crystal, symmetry, case, functional, remark, result, measured
Hf3ZrO8, P-4m2, -, PET-OMat-S (machine-learned potential), -, volume 11.3 Å³ per atom, -
olivine lithium cobalt(II) phosphate, -, -, r2SCAN, -, net moment 0.00 μB per atom, "saturation moment per atom = 0.5143 μB (olivine, orthorhombic, along b, pulsed-field magnetization)"
ordered Na₀.₅Li₀.₅Cl₀.₅Br₀.₅, #160, at p = 0.5 GPa, LDA, -, volume 19.4 Å³ per atom, -
ScInO₃, #148, -1% (0001) biaxial strain, HSE06, -, theoretical band gap 4.63 eV, -
ZrNbN₂, #123, -, PBE, -, volume 11.4 Å³ per atom, -
WHfS₂Se₂, #6, -, r²SCAN+rVV10, -, density of states within about 0.4 eV of the Fermi level 0.467 states/eV per atom, -
zinc chromite, #141, +1.5% (001) biaxial strain, PBEsol, -, theoretical smallest direct gap 1.190 eV, -
BiScSe₂Te, #160, -, PBE+D3(BJ), -, hole mass (harmonic mean over directions) 0.986 m_e; shear modulus (Hill average) 21.26 GPa; Young's modulus (Hill average) 53.32 GPa; elastic constant C11 80.06 GPa; elastic constant C12 24.75 GPa, -
SnGe3O8, P2, -1% uniaxial strain along [001], optB88-vdW, doubtful, hole mass (harmonic mean over directions) 0.736 m_e, -
Hf₃Ru₂N₅, #71, -, PBE, -, density of states within about 0.2 eV of the Fermi level 0.242 states/eV per atom, -
HgAs₂O₆, #162, -, PBEsol, -, lowest optical phonon at the zone centre (negative if imaginary) 98.17 cm⁻¹; mean electronic relative permittivity 5.008; long-wavelength refractive index (mean over directions) 2.238, -
ordered Mg₀.₆Zn₀.₄S, #139, -, LDA, -, energy of formation -1.17 eV per atom, -
ordered AlTa₀.₅Nb₀.₅O₄, #44, -, PBEsol, -, hole mass (harmonic mean over directions) 1.783 m_e, -
Al₅Co₂MnNi₂, #123, -, PBEsol, -, density of states within about 0.2 eV of the Fermi level 0.499 states/eV per atom; spin polarisation near the Fermi level -17.92 %; largest spin moment on one atom 1.989 μB, -
ordered Ge₀.₂₅Si₀.₇₅, #31, -, GFN1-xTB (tight binding), -, lowest optical phonon at the zone centre (negative if imaginary) 82.15 cm⁻¹, -
CuGaCl4, P2/m, on the lattice of CuAlCl4, PBE0+D4, -, theoretical smallest direct gap 3.043 eV, -
monoclinic disilver carbonate, -, +4.5% (100) biaxial strain, PBEsol, -, "energy relative to the unstrained cell 15.95 meV/atom; mean in-plane stress, positive in tension 4.105 GPa", -
SnSi5Ge6, C2, +3% uniaxial strain along [010], PBE, -, theoretical smallest direct gap 0.451 eV, -
ordered PbZr₀.₅Ti₀.₅O₃, #99, +2.4% (001) biaxial strain, GLLB-SC, doubtful, mean electron mass 1.15 electron masses, -
Pb₂SnS₂Se, #44, -1.5% (001) biaxial strain, LDA, -, theoretical band gap 0.00 eV, -
Pb6MgSe7, R-3m, -, MACE-MPA-0 (machine-learned potential), -, bulk modulus 46 GPa, -
Sn₂HfS₆, #164, -3% (0001) biaxial strain, r²SCAN+D3(BJ), -, volume 21.7 Å³ per atom, -
PbSiS₄, #82, at p = 1.5 GPa, rev-vdW-DF2, -, volume 24.2 Å³ per atom, -
ordered Mg₀.₂₅Cd₀.₅Hg₀.₂₅Te, #6, strained +3.38% in shear between [010] and [100], GLLB-SC, -, theoretical band gap 1.21 eV, -
HfZr2RuN2, Amm2, -, SevenNet-l3i5 (machine-learned potential), without LO-TO splitting, top optical phonon 552 cm⁻¹, -
ordered Ga₀.₅Al₀.₅N, #166, same cell size and shape as ScAlN₂, PBEsol, without LO-TO splitting, top optical phonon 600 cm⁻¹, -
Pb4SSeTe2, R3m, -, LDA, -, lattice constant a 4.353 Å; lattice constant c 42.55 Å; density 8.526 g/cm³; mean distance to the nearest neighbour 3.048 Å; shortest distance from Se to its first shell of neighbours 3.021 Å; longest distance from Se to its first shell of neighbours 3.040 Å, -
Sn3GeSi2N8, Pm, -1.5% uniaxial strain along [010], optB88-vdW, doubtful, hole mass (harmonic mean over directions) 1.512 m_e, -
Ga2SeS, Pmn21, -, r²SCAN+D3(BJ), doubtful: it includes the strain energy of another functional's geometry, energy of formation -0.67 eV per atom, -
wurtzite aluminium antimonide, -, "[0001] axis strained by -2.25%, remaining dimensions unchanged", revPBE+D3(BJ), -, lowest optical phonon at the zone centre (negative if imaginary) 38.73 cm⁻¹, -
CaMnF₄, #140, +2.4% (001) biaxial strain, PBEsol, -, net moment 0.83 μB per atom, -
BaGa₂As₂, #14, -, PBEsol, -, hole mass (harmonic mean over directions) 0.419 m_e, -